Simulation summary

We ran PBE on Mg4Sn3SiN8 in P3m1 (remark: doubtful) and found that its single-crystal elastic constant C44 is 53.75 GPa, its Voigt-Reuss-Hill Poisson ratio ν_VRH is 0.287, its longitudinal wave velocity of the polycrystalline aggregate is 6.642 km/s, its S-wave velocity of the polycrystalline material is 3.632 km/s and its elastic-constant Debye temperature T_D is 506.4 K.
When Hf2TiCN2 in P3m1 is calculated with SevenNet-0 (machine-learned potential), the single-crystal elastic constant C44 is 138.5 GPa, the Voigt-Reuss-Hill Poisson ratio ν_VRH is 0.296, the longitudinal wave velocity of the polycrystalline aggregate is 6.084 km/s, the S-wave velocity of the polycrystalline material is 3.275 km/s and the elastic-constant Debye temperature T_D is 485.7 K.
We ran PET-OMat-S (machine-learned potential) on InGaPAs in P3m1 and found that its single-crystal elastic constant C44 is 26.84 GPa, its Voigt-Reuss-Hill Poisson ratio ν_VRH is 0.269, its longitudinal wave velocity of the polycrystalline aggregate is 4.551 km/s, its S-wave velocity of the polycrystalline material is 2.559 km/s and its elastic-constant Debye temperature T_D is 289.2 K.
We ran MACE-MPA-0 (machine-learned potential) on MgSiO3 in R32 and found that its single-crystal elastic constant C44 is 117.6 GPa, its maximum zone-centre vibrational frequency of the computational cell is 809.8 cm^-1, its Voigt-Reuss-Hill Poisson ratio ν_VRH is 0.260, its longitudinal wave velocity of the polycrystalline aggregate is 9.836 km/s, its S-wave velocity of the polycrystalline material is 5.599 km/s and its elastic-constant Debye temperature T_D is 893.2 K. Experiment gives MgSiO3 (Pbca) a Poisson's ratio of 0.215 (295 K, Voigt-Reuss-Hill average of measured elastic constants) and a Debye temperature of 732 K (single crystal, from elastic constants, mean sound speed from measured single-crystal elastic constants). Experiment gives MgSiO3 (orthorhombic) a longitudinal speed of sound of 8.078 km/s (single crystal, 298 K, Hill average from single-crystal elastic constants, Brillouin scattering). Experiment gives MgSiO3 (perovskite, Pnma) a transverse speed of sound of 6.69 km/s (298 K, isotropic average).
We ran PBEsol on GaAl2InO6 in R3 and found that its single-crystal elastic constant C44 is 91.15 GPa, its maximum zone-centre vibrational frequency of the computational cell is 677.9 cm^-1, its ΔE_mix vs. R3 GaAl3O6 and R3 GaIn3O6 is 42.37 meV atom⁻¹, its Voigt-Reuss-Hill Poisson ratio ν_VRH is 0.293, its longitudinal wave velocity of the polycrystalline aggregate is 7.819 km/s and its S-wave velocity of the polycrystalline material is 4.234 km/s.
We ran PET-MAD-S 1.6 (machine-learned potential) on Li4AgCl5 in I4/mmm and found that its single-crystal elastic constant C44 is 17.01 GPa, its Voigt-Reuss-Hill Poisson ratio ν_VRH is 0.302, its longitudinal wave velocity of the polycrystalline aggregate is 4.603 km/s, its S-wave velocity of the polycrystalline material is 2.451 km/s and its elastic-constant Debye temperature T_D is 309.5 K.
We ran PET-OMAD-S (machine-learned potential) on HfZr5 in P6/mmm and found that its single-crystal elastic constant C44 is 22.57 GPa, its maximum zone-centre vibrational frequency of the computational cell is 199.9 cm^-1 and its alloy formation energy referenced to the P6/mmm phases of zirconium and hafnium is -13.42 meV atom⁻¹.
When Sn4S5Te3 in R3m is calculated with MACE-MPA-0 (machine-learned potential), the single-crystal elastic constant C44 is 14.55 GPa, the maximum zone-centre vibrational frequency of the computational cell is 279.8 cm^-1, the Voigt-Reuss-Hill Poisson ratio ν_VRH is 0.267, the longitudinal wave velocity of the polycrystalline aggregate is 3.112 km/s, the S-wave velocity of the polycrystalline material is 1.753 km/s and the elastic-constant Debye temperature T_D is 191.4 K.
When Hf2Zr2WC5 in R-3m is calculated with PET-OMat-S (machine-learned potential), the single-crystal elastic constant C44 is 190.2 GPa and the Voigt-Reuss-Hill Poisson ratio ν_VRH is 0.212.
When MgZnSi2O6 in R3 is calculated with PBE, the single-crystal elastic constant C44 is 57.92 GPa, the Voigt-Reuss-Hill Poisson ratio ν_VRH is 0.281, the longitudinal wave velocity of the polycrystalline aggregate is 8.424 km/s, the S-wave velocity of the polycrystalline material is 4.651 km/s and the elastic-constant Debye temperature T_D is 736.5 K.
When K5Sr2P3 in I4/mmm is calculated with r2SCAN, the single-crystal elastic constant C44 is 12.64 GPa, the Voigt-Reuss-Hill Poisson ratio ν_VRH is 0.248, the longitudinal wave velocity of the polycrystalline aggregate is 4.178 km/s, the S-wave velocity of the polycrystalline material is 2.419 km/s and the elastic-constant Debye temperature T_D is 247.7 K.
When SnSi2Ge3 in P3m1 is calculated with PBEsol, the single-crystal elastic constant C44 is 40.62 GPa.
We ran GFN1-xTB (tight binding) on Ti3CN2 in P-3m1 and found that its single-crystal elastic constant C44 is 108.9 GPa.
We ran SevenNet-0 (machine-learned potential) on Mg2CdZnO4 in R-3m and found that its single-crystal elastic constant C44 is 48.17 GPa, its Voigt-Reuss-Hill Poisson ratio ν_VRH is 0.332, its longitudinal wave velocity of the polycrystalline aggregate is 6.432 km/s, its S-wave velocity of the polycrystalline material is 3.228 km/s and its elastic-constant Debye temperature T_D is 487.9 K.
We ran PET-OMat-S (machine-learned potential) on Cr2Te3 in R-3 and found that its single-crystal elastic constant C44 is 31.87 GPa.
We ran LDA on GeSb2STe3 in R3m and found that its single-crystal elastic constant C44 is 38.72 GPa and its Voigt-Reuss-Hill Poisson ratio ν_VRH is 0.243.